formula & symmetry & case & theory & average volume per atom [Å3/atom] & experiment \\
\hline
BaMn$_{2}$As$_{2}$ (barium manganese arsenide) & I4/mmm & - & SevenNet-0 (machine-learned potential) & 21.0 & - \\
MnFe$_{2}$ & Fmmm & (010) biaxial strain, ε = +0.8% & PBE & 11.3 & - \\
Pb$_{2}$AsVO$_{6}$ & P4/mmm & - & PET-OMat-S (machine-learned potential) & 12.5 & - \\
Na2AgF4 & Cmmm & - & SevenNet-0 (machine-learned potential) & 16.3 & - \\
cubic hafnia & Fm$\bar{3}$m & - & PBE & 11.0 & volume = 11.15 Å³/atom (diffraction) \\
TiRu3O8 & P2/m & -3% biaxial strain in the (001) plane & SevenNet-l3i5 (machine-learned potential) & 10.6 & - \\
HInO$_{2}$ & Pmn2$_{1}$ & uniaxial strain ε = -3% along [001] & PBEsol & 9.8 & unstrained HInO2 (Pmn21): volume = 9.80 Å³/atom (diffraction) \\
Sc$_{3}$TiN$_{4}$ & Pm$\bar{3}$m & - & PET-OMAD-S (machine-learned potential) & 10.6 & - \\
Pt10HgPbSi2 & Pmmm, no. 47 & (100) in-plane biaxial strain of -0.5% & PBEsol & 15.9 & - \\
Mg$_{3}$Zn$_{2}$O$_{5}$ & I4/mmm & - & rigid-ion Morse (force field) & 9.3 & - \\
AgInSeS & I2$_{1}$2$_{1}$2$_{1}$ & - & LDA & 24.9 & - \\
InGaSe$_{2}$ & R3m & uniaxial strain ε = +4.5% along [1$\bar{1}$00] & PET-OMAD-S+D3(BJ) (machine-learned potential) & 25.4 & - \\